| compound | space group | case | theory | remark | result | experiment |
|---|---|---|---|---|---|---|
| Mg13NbV6F40 (magnesium niobium vanadium fluoride) | Pmmm, #47 | - | r²SCAN+U | - | mass density 3.52 g/cm3; E_compound − E_competing phases 40 meV/atom | - |
| CoPt | Cmcm | - | DFT (r2SCAN) | - | enthalpy of formation -0.1 eV per atom | CoPt (P4/mmm): formation enthalpy = -26.8 kJ/mol (ordered) |
| filled skutterudite ThFe4P12 | - | - | DFT (PBEsol) | - | average volume per atom 14 Å³/atom | volume = 13.96 Å³/atom (diffraction) |
| Ti5C3N | R3m | - | DFT (r2SCAN) | - | enthalpy of formation -1.1 eV per atom | - |
| Li18Cd11Sn9AsHS39 | P1, #1 | (001) surface plane | DFT (r2SCAN) | - | surface energy 0.5 J/m^2 | - |
| ordered CsGa0.5Al0.5TiO4 | P21, #4 | - | hybrid DFT (HSE06) | - | calculated energy band gap 6.1 eV | - |
| BaCaPd4Si4 | C2 | - | DFT (r2SCAN) | - | shear modulus G 28 GPa; elastic modulus 78 GPa | - |
| Cu6PtTe6 | P-31m | - | r²SCAN+rVV10 | - | average volume per atom 22 Å³/atom | - |
| Mg2RhPt2 | I4/mmm | - | DFT (PBEsol) | - | average volume per atom 15 Å³/atom | - |
| DyGaO3 (dysprosium gallium oxide) | Pnma, #62 | - | hybrid DFT (HSE06) | 4f levels left out | calculated energy band gap 5.8 eV | - |
| NdHoB2N4 | R32, #155 | - | DFT (r2SCAN) | - | average volume per atom 12 Å³/atom | - |
| Zr4BN | C2/m, #12 | (100) surface plane | DFT (r2SCAN) | - | surface energy 1.8 J/m^2 | - |
| CuTe (copper telluride) | P3m1, #156 | (0001) surface plane | DFT (r2SCAN) | - | adsorption energy of CO calculated with the r²SCAN functional -0.31 eV; adsorption energy of COOH calculated with the r²SCAN functional -0.60 eV; adsorption energy of CO relative to that of COOH at the r²SCAN level 0.30 eV | - |
| KYSe2 (potassium yttrium selenide) | R-3m, #166 | - | hybrid DFT (HSE06) | - | calculated smallest direct band-gap energy Eg,dir 3.67 eV; calculated band gap with SOC 2.62 eV | - |
| CdZnP4 | P41 | - | DFT (r2SCAN) | - | mass density 3.90 g/cm3; E_compound − E_competing phases 16 meV/atom; cohesive energy Ec 2.94 eV per atom | - |
| MgPdTeO6 | P42nm, #102 | - | DFT (r2SCAN) | - | magnetic moment 0.0 μB per atom | - |